[DFT (PBEsol)] Rb2PdF6 (space group Fm-3m): volume = 17 Å³ per atom; vs expt.: volume 17.48 Å³/atom (diffraction)
[revPBE] antifluorite magnesium stannide, at 2 GPa: volume = 26 Å³ per atom; vs expt.: Mg2Sn (Fm-3m) at ambient pressure: volume 25.80 Å³/atom (diffraction)
[PBE+D3(BJ)] rhombohedral aluminum carbide: volume = 11 Å³ per atom; vs expt.: volume 11.42 Å³/atom (diffraction)
[DFT (LDA)] antifluorite rubidium selenide, -0.75% biaxial strain in the (001) plane: volume = 40 Å³ per atom; vs expt.: unstrained Rb2Se (Fm-3m): volume 42.97 Å³/atom (diffraction)
[LAK] YRu2Si2 (space group I4/mmm, no. 139): volume = 17 Å³ per atom
[PET-OMat-S (machine-learned potential)] hexagonal lithium peroxide, -1.5% biaxial strain in the (11-20) plane: volume = 8 Å³ per atom; vs expt.: unstrained LiO (P63/mmc): volume 8.47 Å³/atom (diffraction)
[CHGNet 0.3.0 (machine-learned potential)] Ag (space group Fm-3m), -1.5% biaxial strain in the (001) plane: volume = 18 Å³ per atom; vs expt.: unstrained Ag (Fm-3m): volume 17.05 Å³/atom (293 K, diffraction)
[DFT (PBEsol)] CsCl (space group R-3m): volume = 34 Å³ per atom; vs expt.: CsCl (Pm-3m): volume 35.04 Å³/atom (diffraction)
[PET-OMAD-S (machine-learned potential)] cubic strontium chloride: volume = 27 Å³ per atom; vs expt.: volume 28.23 Å³/atom (diffraction)
[DFT (PBEsol)] NbMoRuC (space group P-6m2, no. 187): volume = 13 Å³ per atom
[DFT (PBEsol)] rhodium dioxide (RhO2) (space group P4_2/mnm, no. 136): volume = 10 Å³ per atom
[DFT (LDA)] AlBP2 (space group P-4m2), -0.75% biaxial strain in the (110) plane: volume = 15 Å³ per atom
[optB88-vdW] otavite (cadmium carbonate) (space group R-3c, no. 167), -0.75% uniaxial strain along [0001]: volume = 12 Å³ per atom; vs expt.: unstrained CdCO3 (R-3c): volume 11.39 Å³/atom (diffraction)
[DFT (r2SCAN)] HfTaNb2N4 (space group P-6m2, no. 187): volume = 11 Å³ per atom
[EAM (force field)] fcc gold, +2% biaxial strain in the (001) plane: volume = 17 Å³ per atom; vs expt.: unstrained Au (Fm-3m): volume 16.88 Å³/atom (293 K, diffraction)
[Vashishta (force field)] zinc-blende InP (space group F-43m), -0.75% biaxial strain in the (111) plane: volume = 25 Å³ per atom; vs expt.: unstrained InP (F-43m): volume 25.03 Å³/atom (diffraction)
[GFN1-xTB (tight binding)] CaF2-type cobalt disilicide, +1.5% uniaxial strain along [001]: volume = 14 Å³ per atom; vs expt.: unstrained CoSi2 (Fm-3m): volume 12.87 Å³/atom (diffraction)
[DFT (PBEsol)] β1-Cu3Al (space group Fm-3m, no. 225): volume = 12 Å³ per atom
[DFT (PBEsol)] zinc-blende ZnSe (space group F-43m): volume = 22 Å³ per atom; vs expt.: volume 22.55 Å³/atom (diffraction)
[PET-OMAD-S (machine-learned potential)] CaZn5 (space group P6/mmm, no. 191): volume = 17 Å³ per atom
[PET-OMAD-S (machine-learned potential)] AgPb3 (space group Pm-3m, no. 221): volume = 27 Å³ per atom
[PET-OMAD-S (machine-learned potential)] elpasolite Cs2NaYF6 (space group Fm-3m): volume = 18 Å³ per atom
[rSCAN] rock-salt barium sulfide: volume = 33 Å³ per atom; vs expt.: volume 32.58 Å³/atom (diffraction)
[PET-OMAD-S (machine-learned potential)] CaAuAs (space group F-43m, no. 216): volume = 23 Å³ per atom